[DD-RSH-CAM] GaAlSe3 (Cmc21): theoretical bandgap = 2.06 eV
[SCAN] PbB₂O₄ (Cccm) (remark: doubtful: it includes the strain energy of another functional's geometry): enthalpy of formation = -2.20 eV atom⁻¹; vs experiment: PbB2O4 (phase not stated): formation enthalpy -372 kcal/mol (298 K)
[DFT-r2SCAN] In₆S₇ (P2₁/m), +1.5% biaxial strain in the (001) plane, other dimensions held: E_strained − E_unstrained = 3.471 meV per atom, average in-plane normal stress (+ tensile, − compressive) = 1.646 GPa
[MACE-MPA-0 (machine-learned potential)] NiSn₂ (I4/mcm) (remark: without LO-TO splitting): highest optical phonon frequency at Γ = 173 cm-1
[MACE-MPA-0 (machine-learned potential)] tetragonal zircon BiVO₄, +1.6% biaxial strain in the (100) plane: E_strained − E_unstrained = 5.843 meV per atom, average in-plane normal stress (+ tensile, − compressive) = 3.780 GPa
[DFT (LDA)] SrPbBi4O8 (Cm): electron effective mass m* = 0.49 mₑ
[G0W0+BSE] C₇H₄BrNO (P2₁), at 2 GPa: binding energy E_b of the lowest-energy direct exciton = 0.939 eV, E_opt (first bright exciton) = 3.975 eV, real part of the complex refractive index at 589 nm with excitonic effects = 1.922
[DFT (LDA)] NiAl2 (C2/m), +1.5% biaxial strain in the (100) plane: volume = 13.3 Å3/atom
[PET-OMat-S (machine-learned potential)] Mo₃Au₅ (Pmm2): volume = 17.2 Å3/atom
[DFT-r2SCAN] In₄B₂P₅Sb (P3m1): mass density = 4.714 g/cm^3, mean distance to the closest neighbouring atom = 2.313 Å, cell parameter a = 3.941 Å, c = 19.84 Å, avg. 1NN shell distance (In site) = 2.537 Å
[DFT-r2SCAN] Ba₂Tl₂O₅ (Ima2): volume = 18.3 Å3/atom; vs experiment: Ba2Tl2O5 (Pnma): volume 18.17 Å³/atom (diffraction)
[PET-OMat-S (machine-learned potential)] IrRhPb₄ (P4/mmm): K_0 = 83 GPa
[DFT-r2SCAN] Co₂Au₅Si (Pbam): enthalpy of formation = 0.12 eV atom⁻¹
[PET-OMat-S+D3(BJ) (machine-learned potential)] CdN₄H₈Cl₂ (C2/m) (remark: without LO-TO splitting): highest optical phonon frequency at Γ = 3376 cm-1
[DFT-r2SCAN] BaSr₂FeO₅ (Immm), spins ferromagnetic: enthalpy of formation = -2.56 eV atom⁻¹
[r2SCAN+D3(BJ)] TiNbTe (P4/nmm): enthalpy of formation = -0.52 eV atom⁻¹